Calculated properties

When a (001) film of Mg6Pt5Ag (about 14 Å thick ({101} on the underlying tetragonal axes), with Zn for the outermost Mg) is calculated with HISS, the computed electronic band gap is 0.00 eV.
When the (110) surface of Hf5Te4 (I4/m) (22.5 Å film) is calculated with HSE06 hybrid DFT, the computed electronic band gap is 0.00 eV.
When the PuB12(001) surface (Fm-3m, #225) (thickness t = 7.4 Å) is calculated with HSE06 hybrid DFT, the computed electronic band gap is 0.00 eV.
When MgCdZn3Te5 (Cm) is calculated with r2SCAN meta-GGA, the computed electronic band gap is 1.80 eV.
We ran HSE06 hybrid DFT on the K2CdCl4(100) surface (C2/m, #12) (thickness t = 5.7 Å) and found that its computed electronic band gap is 5.05 eV.
When the NaPrS2(11-20) surface (R-3m, #166) (thickness t = 8.1 Å) is calculated with GGA-PBEsol, the computed electronic band gap is 0.00 eV.
In experiments on bulk CuTa2O6 (phase not stated), the band gap is 2.4 eV (approximate). We ran HSE12s on the CuTa2O6(001) surface (P-1, #2) (thickness t = 5.9 Å) (remark: not the ground state) and found that its computed electronic band gap is 5.08 eV.
We ran r2SCAN meta-GGA on BaPd2Au4 (I4/mmm, #139) and found that its computed electronic band gap is 0.00 eV.
When the La3ZnIn2(10-10) surface (P-3m1, #164) (thickness t = 9.4 Å) is calculated with r²SCAN+D3(BJ)+SOC, the computed electronic band gap is 0.00 eV.
We ran HSE06 hybrid DFT on Au3Sb (Pmmn) and found that its computed electronic band gap is 0.00 eV.
When the GaAl4N2P3(100) surface (I-4m2, #119) (thickness t = 5.4 Å) is calculated with HSE06 hybrid DFT (remark: doubtful: so small a gap may close between the k-points), the computed electronic band gap is 0.04 eV.
When the (11-20) surface of CoAuIn3 (P3m1) (9.0 Å film) is calculated with optB88-vdW, the computed electronic band gap is 0.00 eV.
We ran B3PW91 on BaAsP2 (P-1, #2) and found that its computed electronic band gap is 1.57 eV.
We ran optPBE-vdW on Mg5Cu4Zn (P4/mmm, #123) and found that its computed electronic band gap is 0.00 eV.
When Cd3HgS4 (Pm-3m, #221) is calculated with mTASK, the computed electronic band gap is 0.00 eV.
We ran DD-r²SCANH on KNaMnH6 (F-43m, #216) and found that its computed electronic band gap is 5.58 eV.
We ran GGA-PBEsol on a (100) film of TiPd2Sn (about 8 Å thick ({110} on the underlying tetragonal axes), with Pt for the outermost Pd) and found that its computed electronic band gap is 0.00 eV.
When CrMn2C (Cmcm, #63) is calculated with HSE06 hybrid DFT, the computed electronic band gap is 0.00 eV.
When ScNiAl4 (P21/m) is calculated with HSE06 hybrid DFT, the computed electronic band gap is 0.00 eV.
Experiment gives YNbO4 (C2/c) a band gap of 4.1 eV (powder, absorption edge and luminescence excitation). We ran r²SCAN+D3(BJ) on YNbO4 (P2/c, #13) and found that its computed electronic band gap is 3.89 eV.
We ran HSE06 hybrid DFT on the MgSc4AgZn2(11-20) surface (R-3m, #166) (thickness t = 4.8 Å) and found that its computed electronic band gap is 0.00 eV.
Experimentally, bulk Y2C (R-3m) has a band gap of 0 eV (metallic, no gap). When the Y2C electride(11-20) surface (R-3m, #166) (thickness t = 7.1 Å) is calculated with HSE06 hybrid DFT, the computed electronic band gap is 0.00 eV.
When the (110) surface of Sr3Al2Ge4 (C2/m) (11.8 Å film) is calculated with r2SCAN meta-GGA, the computed electronic band gap is 0.00 eV.
We ran HSE06 hybrid DFT on the Fe5WSi4(110) surface (P4/mmm, #123) (thickness t = 7.7 Å) and found that its computed electronic band gap is 0.00 eV.